DFT results

At the PET-OMat-S (machine-learned potential) level, Hg3Cd3Se5Te [P3m1] shows an atomic volume of 31.4 Å³/atom.

At the DFT-r2SCAN level, HfK2BaSe3S [P1] shows an atomic volume of 33.3 Å³/atom.

According to MACE-MPA-0+D3(BJ) (machine-learned potential), VBa3Se5 [I4/mcm] has an atomic volume of 29.1 Å³/atom.

According to r2SCAN+rVV10, LiPd5 [Cmmm] has an atomic volume of 14.2 Å³/atom.

According to PET-OMat-S+D3(BJ) (machine-learned potential), Al4InN5 [R-3m] ((0001) in-plane biaxial strain of -0.8%) has an atomic volume of 8.9 Å³/atom.

According to rVV10, Zr3S4Te2 [P3m1] ((0001) in-plane biaxial strain of -3%) has an atomic volume of 24.7 Å³/atom.

At the DFT-r2SCAN level, NaK3Cs2H4Br2 [Amm2] shows an atomic volume of 32.6 Å³/atom.

According to DFT-HSE06, Sr4SbAs [P4/mmm] has an atomic volume of 37.0 Å³/atom.

At the AM05 level, CuAu2Mo [P4/mmm] shows an atomic volume of 14.9 Å³/atom.

At the rigid-ion Morse (force field) level, strontium aluminate (SrAl2O4) [Ama2] shows an atomic volume of 13.5 Å³/atom. Experimentally, SrAl2O4 (P21) has a volume of 13.71 Å³/atom (diffraction).

At the MS0 level, WNbTa4 [C2/m] ((010) in-plane biaxial strain of +1.6%) shows an atomic volume of 17.4 Å³/atom.

At the r2SCAN+D3(BJ) level, Ga2O3 [Ia-3] shows an atomic volume of 9.9 Å³/atom. When Ga2O3 (C2/m) is measured, the volume is 10.44 Å³/atom (273 K, diffraction).

At the DFT-HSE06 level, Al3Cu3SiSe8 [P-4] shows an atomic volume of 22.6 Å³/atom.

According to DFT-HSE06, SnAu2BaO2Se2 [C2] has an atomic volume of 27.6 Å³/atom.

According to DFT-r2SCAN, GaAuZr [F-43m] has an atomic volume of 20.5 Å³/atom.

According to r2SCAN+rVV10, PbAt2 [P6_3mc] (under uniaxial strain of +2.4% in the [11-20] direction) has an atomic volume of 44.9 Å³/atom.

According to N12, W5Nb3 [Pmm2] has an atomic volume of 16.7 Å³/atom.

According to PET-MAD-S 1.6 (machine-learned potential), B4N3As [P3m1] ((0001) in-plane biaxial strain of +1.2%) has an atomic volume of 7.6 Å³/atom.

According to DFT-r2SCAN, Al3BP3Sb [P3m1] has an atomic volume of 20.2 Å³/atom.

At the PBEsol+D3(BJ) level, germanium(IV) sulfide (GeS2) [Pna2_1] shows an atomic volume of 21.2 Å³/atom. In experiments on GeS2 (I-42d), the volume is 22.88 Å³/atom (diffraction).

At the PET-OMAD-S (machine-learned potential) level, Y2PS [C2/m] shows an atomic volume of 21.2 Å³/atom.

At the DFT-PBEsol level, antifluorite potassium sulphide (under uniaxial strain of +1% in the [111] direction) shows an atomic volume of 33.1 Å³/atom. When unstrained K2S (Fm-3m) is measured, the volume is 33.65 Å³/atom (diffraction).

At the r2SCAN+D4 level, ZnAlBO4 [I-4] shows an atomic volume of 10.0 Å³/atom.

According to DFT-HSE06, Fe3Cd2Si [R-3m] has an atomic volume of 15.5 Å³/atom.